Computed values

1. L12 Pt₃Ti: DFT-HSE06 average volume per atom 14.9 Å^3/atom; vs lab value: volume = 14.80 Å³/atom (diffraction)
2. BrCl₃CsRbTl₂ [Pm]: DFT-r2SCAN (remark: doubtful) harmonic average of the effective mass of holes over crystal directions 1.356 m0